{"compound": "HfGe3O8", "space_group": "Immm, no. 71", "method": "SevenNet-l3i5 (machine-learned potential)", "cell volume per atom [Å³/atom]": 10.5}
{"compound": "GeHf5N8", "space_group": "Pm, no. 6", "method": "PBEsol", "cell volume per atom [Å³/atom]": 15.2}
{"compound": "PdPtSi2", "space_group": "P21/m, no. 11", "system": "-1% biaxial strain in the (001) plane", "method": "MACE-MPA-0 (machine-learned potential)", "cell volume per atom [Å³/atom]": 14.8}
{"compound": "SbNbSe4", "system": "isolated sheet", "method": "RPBE", "calculated band gap [eV]": 0.00}
{"compound": "ordered In0.125Ga0.625Al0.25Se", "space_group": "P3m1, no. 156", "system": "+3% biaxial strain in the (0001) plane, other dimensions held", "method": "PBE+D3(BJ)", "calculated band gap [eV]": 0.42}
{"compound": "TlFeO2F2", "space_group": "P-1", "method": "PBE+U", "cell volume per atom [Å³/atom]": 12.9}
{"compound": "Al4NbTi", "space_group": "Amm2, no. 38", "method": "LDA", "density of electronic states g(E) within roughly 0.2 eV on either side of the Fermi level [states/eV per atom]": 0.647}
{"compound": "TiNbBa2O6", "space_group": "P4/mmm, no. 123", "method": "revPBE", "density of electronic states g(E) within roughly 0.2 eV on either side of the Fermi level [states/eV per atom]": 0.218}
{"compound": "BaHF", "space_group": "F-43m, no. 216", "system": "on the lattice of SrHF", "method": "PBEsol", "average nearest-neighbor distance [angstrom]": 2.499, "mean distance d_avg of the 8 nearest atoms from the Ba site [angstrom]": 2.499}
{"compound": "TaC", "space_group": "P-62m, no. 189", "system": "on the lattice of TaN", "method": "r2SCAN", "density of electronic states g(E) within roughly 0.2 eV on either side of the Fermi level [states/eV per atom]": 0.588}
{"compound": "ordered Ge0.1Si0.9", "space_group": "I-4, no. 82", "method": "GFN1-xTB (tight binding)", "c13 [GPa]": 59.99, "c33 [GPa]": 126.7, "c44 [GPa]": 56.01, "Hill-averaged Poisson ratio": 0.267, "Vickers hardness predicted by an empirical model [GPa]": 6.864, "longitudinal sound velocity vl (polycrystalline) [km/s]": 7.666}
{"compound": "Ca5Ga2As6", "space_group": "Pbam", "system": "+2.4% biaxial strain in the (100) plane", "method": "PET-OMAD-S (machine-learned potential)", "cell volume per atom [Å³/atom]": 24.1, "experiment": "unstrained Ca5Ga2As6 (Pbam): volume = 23.90 Å³/atom (diffraction)"}
{"compound": "ordered GaTe0.5Se0.5", "space_group": "P-6m2, no. 187", "system": "-0.8% uniaxial strain along [1-100]", "method": "HSE06@PBE", "calculated band gap [eV]": 0.82, "experiment": "GaTe0.5Se0.5 (alloy, monoclinic, C2/m): band gap = 1.8 eV (nanostructure, photoluminescence)"}
{"compound": "HgPbSeTe", "space_group": "R3m, no. 160", "method": "PBEsol", "mass per unit volume [g/cc]": 9.218, "average nearest-neighbor distance [angstrom]": 2.963, "cell parameter a [angstrom]": 4.306, "lattice parameter c [angstrom]": 20.68, "mean distance d_avg of the 6 nearest atoms from the Hg site [angstrom]": 2.957}
{"compound": "GeS", "system": "isolated sheet, +1.6% uniaxial strain in its plane, at right angles to a shortest lattice vector", "method": "PBEsol", "cell parameter a [angstrom]": 3.714, "average nearest-neighbor distance [angstrom]": 2.378, "vertical distance between the top and bottom atoms [angstrom]": 2.428, "shortest Ge–X distance (X in the first shell) [angstrom]": 2.378, "d_max from Ge to its first coordination shell [angstrom]": 2.497, "in-plane transverse strain [%]": -0.815}
{"compound": "LaAlPb", "space_group": "I41md", "method": "PBE", "formation enthalpy [eV per atom]": -0.38}
{"compound": "Co16V6GeSi6", "space_group": "Fm-3m, no. 225", "method": "PBE", "magnetic moment [μ_B/atom]": 0.00}
{"compound": "monoclinic NbAlO4", "method": "optB86b-vdW", "remark": "doubtful", "direction-averaged hole mass mh (harmonic mean) [m_e]": 3.073}
{"compound": "ordered Sc0.8Ga0.2N", "space_group": "I4/mmm, no. 139", "method": "PET-OMAD-S (machine-learned potential)", "formation enthalpy [eV per atom]": -1.68}
{"compound": "ordered In0.75Ga0.25Se", "space_group": "I-42m, no. 121", "system": "+0.5% biaxial strain in the (001) plane", "method": "CHGNet 0.3.0 (machine-learned potential)", "softest optical mode frequency at q = 0 (negative if unstable) [cm⁻¹]": -65.52}
{"compound": "Ni8CoFe2Mn", "space_group": "Pmm2, no. 25", "method": "MEAM (force field)", "cell volume per atom [Å³/atom]": 11.3}
{"compound": "Sn3CuO4", "space_group": "P4mm, no. 99", "method": "MACE-MPA-0 (machine-learned potential)", "remark": "doubtful: it includes the strain energy of another functional's geometry", "formation enthalpy [eV per atom]": -1.19}
{"compound": "ordered W0.5Mo0.5O3", "space_group": "Amm2, no. 38", "method": "r²SCAN+rVV10", "CBM effective mass [m_e]": 0.49}
{"compound": "ordered Zr0.25Ti0.75O2", "space_group": "P-4m2, no. 115", "system": "-3.6% biaxial strain in the (110) plane, other dimensions held", "method": "rigid-ion Morse (force field)", "strain energy [meV per atom]": 44.30, "mean in-plane normal stress in the tension-positive convention [GPa]": -17.44}